Ir-Fe-Ni compound Ir2FeNi [I-4m2] by DFT-r2SCAN -> mean density of states in a window of roughly ±0.2 eV centred on E_F 0.837 states/eV per atom, ⟨v_F⟩ 2.747 10⁵ m/s, spin polarisation of the electronic states near the Fermi level 5.10 %, maximum local spin moment 3.160 μ_B
Ti-Re-Pd compound Ti3RePd2 [P4/mmm], in the Ti3ReNi2 lattice by PBEsol+SOC -> mean density of states in a window of roughly ±0.2 eV centred on E_F 0.975 states/eV per atom
CdPbSn2Te4 (cadmium lead tin telluride) [P2/m], in the MgPbSn2Te4 lattice by r2SCAN-L -> mean density of states in a window of roughly ±0.2 eV centred on E_F 0.106 states/eV per atom
Cu-Ag-In compound Cu4AgIn [Cmmm] by HISS+SOC -> mean density of states in a window of roughly ±0.2 eV centred on E_F 0.226 states/eV per atom
CrB-type YGe [Cmcm], +0.8% biaxial strain in the (001) plane by DFT-PBEsol -> mean density of states in a window of roughly ±0.2 eV centred on E_F 0.485 states/eV per atom, ⟨v_F⟩ 4.670 10⁵ m/s, E_strained − E_unstrained 1.534 meV/atom, mean in-plane stress σ_∥ (positive = tensile) 1.424 GPa
Hf-Au-Co-Zn compound HfAuCoZn [F-43m] by DFT-r2SCAN (remark: not the ground state) -> mean density of states in a window of roughly ±0.2 eV centred on E_F 0.284 states/eV per atom, ⟨v_F⟩ 5.620 10⁵ m/s, spin polarisation of the electronic states near the Fermi level 42.00 %, maximum local spin moment 1.774 μ_B
Ta-Ir-Co compound Ta2IrCo5 [Amm2] by rMS-RPBEl -> mean density of states in a window of roughly ±0.2 eV centred on E_F 0.753 states/eV per atom
Sc-Rh compound Sc3Rh2 [P-3m1] by DFT-r2SCAN -> mean density of states in a window of roughly ±0.2 eV centred on E_F 0.676 states/eV per atom, ħω_p (directional average) 3.775 eV, ab-plane unscreened plasma frequency 3.301 eV, c-axis Drude plasma frequency 4.579 eV, directionally averaged resistivity–mean free path product 15.05 10⁻¹⁶ Ω m², in-plane ρ_0 × λ (⊥ c) 20.13 10⁻¹⁶ Ω m²
Mn2InSbO6 [R3], on the lattice of Mg2InSbO6 by DFT-PBEsol -> mean density of states in a window of roughly ±0.2 eV centred on E_F 0.261 states/eV per atom, spin polarisation of the electronic states near the Fermi level 91.40 %, maximum local spin moment 4.131 μ_B; vs measured: unstrained Mn2InSbO6 (alloy, R3): ordered moment = 3.2 μB (for Mn, 2 K, neutron powder diffraction)
Ti-Ir-Ag compound Ti4IrAg [P4/mmm], under 2 GPa pressure by PBEsol+SOC -> mean density of states in a window of roughly ±0.2 eV centred on E_F 0.543 states/eV per atom
C15 ZrCo2 [Fd-3m] by DFT-HSE06 -> mean density of states in a window of roughly ±0.2 eV centred on E_F 0.834 states/eV per atom
Cu-Al compound Cu2Al [P4/nmm] by AM05 -> mean density of states in a window of roughly ±0.2 eV centred on E_F 0.364 states/eV per atom
Pt3Se4Te2 [P3m1], +0.8% uniaxial strain along [11-20] by r2SCAN+D3(BJ) -> mean density of states in a window of roughly ±0.2 eV centred on E_F 0.288 states/eV per atom, E_strained − E_unstrained 0.545 meV/atom, σ_uniaxial (tensile > 0) 0.969 GPa
Y3N2 [R-3m], on the lattice of Sc3N2 by r2SCAN+SOC -> mean density of states in a window of roughly ±0.2 eV centred on E_F 0.560 states/eV per atom
B11 TiAg [P4/nmm], applied [100]–[001] shear of +2.4% by revTPSS -> mean density of states in a window of roughly ±0.2 eV centred on E_F 0.446 states/eV per atom, ⟨v_F⟩ 3.999 10⁵ m/s, E_strained − E_unstrained 2.269 meV/atom, tangential stress 1.802 GPa
Ba2P [Fm-3m] by DFT-PBEsol -> mean density of states in a window of roughly ±0.2 eV centred on E_F 0.821 states/eV per atom, ⟨v_F⟩ 3.316 10⁵ m/s, Voigt–Reuss–Hill shear modulus 10.85 GPa, isotropic Young's modulus in the Voigt–Reuss–Hill (VRH) scheme 29.29 GPa, elastic stiffness constant C11 61.92 GPa, elastic stiffness constant C12 18.03 GPa
Nb-Mo-Ru compound Nb2MoRu [P4/mmm] by vdW-DF2 -> mean density of states in a window of roughly ±0.2 eV centred on E_F 0.501 states/eV per atom, ⟨v_F⟩ 5.098 10⁵ m/s
TaGeSi [P4/mmm] by DFT-r2SCAN -> mean density of states in a window of roughly ±0.2 eV centred on E_F 0.253 states/eV per atom, ħω_p (directional average) 5.605 eV, ab-plane unscreened plasma frequency 6.015 eV, c-axis Drude plasma frequency 4.678 eV, directionally averaged resistivity–mean free path product 13.70 10⁻¹⁶ Ω m², in-plane ρ_0 × λ (⊥ c) 12.17 10⁻¹⁶ Ω m²
Sr-Cu-Zn compound SrCu2Zn [R-3m] by vdW-DF-cx -> mean density of states in a window of roughly ±0.2 eV centred on E_F 0.454 states/eV per atom, ⟨v_F⟩ 7.136 10⁵ m/s
Pd2AuCu [P4/mmm] by DFT-r2SCAN -> mean density of states in a window of roughly ±0.2 eV centred on E_F 0.603 states/eV per atom, ⟨v_F⟩ 4.860 10⁵ m/s, ħω_p (directional average) 6.407 eV, ab-plane unscreened plasma frequency 6.650 eV, c-axis Drude plasma frequency 5.889 eV, directionally averaged resistivity–mean free path product 9.418 10⁻¹⁶ Ω m²
BaCrNiAs2 (barium chromium nickel arsenide) [I-4m2] by DFT-PBEsol -> mean density of states in a window of roughly ±0.2 eV centred on E_F 0.523 states/eV per atom, spin polarisation of the electronic states near the Fermi level 52.02 %, maximum local spin moment 2.059 μ_B
W-Cu-Zn compound W2Cu3Zn [P4/mmm] by DFT-r2SCAN -> mean density of states in a window of roughly ±0.2 eV centred on E_F 0.440 states/eV per atom, ħω_p (directional average) 6.117 eV, ab-plane unscreened plasma frequency 6.904 eV, c-axis Drude plasma frequency 4.114 eV, in-plane ρ_0 × λ (⊥ c) 7.970 10⁻¹⁶ Ω m²
Ta-Ru-Fe-Zn compound TaRuFeZn [F-43m] by DFT-HSE06 -> mean density of states in a window of roughly ±0.2 eV centred on E_F 0.766 states/eV per atom, spin polarisation of the electronic states near the Fermi level -32.49 %, maximum local spin moment 2.891 μ_B
WZr2S3Se3 [P3m1] by LAK -> mean density of states in a window of roughly ±0.2 eV centred on E_F 0.215 states/eV per atom